DFT results

When Au5Cu3Sn8 [P2/m] is calculated with PET-MAD-S 1.6 (machine-learned potential) (remark: without LO-TO splitting), the top zone-centre optical mode is 223 cm⁻¹.

When K4ZnCSe [R3m] is calculated with r²SCAN, the calculated minimum vertical band gap is 0.290 eV.

Experimentally, unstrained InP (zinc blende, F-43m) has a highest zone-centre phonon of 302 cm⁻¹ (confocal micro-Raman). When zinc blende indium monophosphide [F-43m] (-1.5% uniaxial strain along [110]) is calculated with SevenNet-0+D3(BJ) (machine-learned potential) (remark: without LO-TO splitting), the top zone-centre optical mode is 281 cm⁻¹.

When Ca3PCl3 perovskite (+1.2% shear strain between [110] and [001]) is calculated with revTPSS, the energy relative to the unstrained structure is 0.251 meV per atom and the shear component of the stress tensor is 0.255 GPa.